First-principles data

chalcopyrite magnesium silicon phosphide, -2.25% strain applied along the [001] axis by WC -> V/N 20.8 A^3/atom; vs experiment: unstrained MgSiP2 (I-42d): volume 20.65 Å³/atom (diffraction)
TiPtZn (#129) by PET-MAD-S 1.6 (machine-learned potential) -> ΔH$_f$ -0.62 eV/atom